Calculated properties

At the PET-MAD-S 1.6 (machine-learned potential) level, CuNiCoMo (space group I-4m2, #119) (strained +0.75% in shear between [110] and [001]) shows an energy relative to the unstrained cell of 0.212 meV/atom and a shear stress of 0.831 GPa.
At the PBE+D3(BJ) level, InAgTe2 (space group P-4m2, #115) (external pressure of 1.5 GPa) shows a volume of 32.4 Å³/atom. As measured, InAgTe2 (I-42d) at ambient pressure has a volume of 33.02 Å³/atom (diffraction).
At the rev-vdW-DF2 level, HfZr3N4 (space group C2/m) shows a calculated band gap of 0.00 eV.
According to r2SCAN, HfW (space group R-3m) has a formation energy of 0.47 eV/atom.
At the MACE-MPA-0+D3(BJ) (machine-learned potential) level, tetragonal BiOBr (under uniaxial strain of +1.5% in the [100] direction, other dimensions fixed) shows an energy relative to the unstrained cell of 1.832 meV/atom and a uniaxial stress, positive in tension of 1.880 GPa.
At the PBE level, Ga4InN5 (space group R3m, #160) shows a hole mass (harmonic mean over directions) of 0.344 m_e.
At the PBEsol level, Sc2O3 (space group C2/m, #12) shows a calculated band gap of 3.81 eV. Experiment gives Sc2O3 (bixbyite, Ia-3) a band gap of 6.3 eV.
At the PBE level, Cu2LaPS2 (space group I4/mmm, #139) shows a formation energy of -0.50 eV/atom.
At the HSE06@PBE level, ZnMgO2 (space group Ama2, #40) shows a calculated smallest direct gap of 3.550 eV. When ZnMgO2 (alloy, P63mc) is measured, the band gap is 4.5 eV (film).
According to PBE, SiC (space group Pmma) has a density of states within about 0.2 eV of the Fermi level of 0.238 states/eV per atom and a mean Fermi velocity of 7.394 10⁵ m/s.
At the GW (G0W0 from PBE) level, InSbSe2Te (space group R3m) (+1% biaxial strain in the (0001) plane) (remark: doubtful: the step to a band edge, which was taken from another method's bands, may not hold here) shows a calculated smallest direct gap of 0.525 eV.
At the PBE level, GaMnSe2Cl (space group P2/m, #10) (remark: not the ground state; doubtful: it includes the strain energy of another functional's geometry) shows a formation energy of -0.39 eV/atom.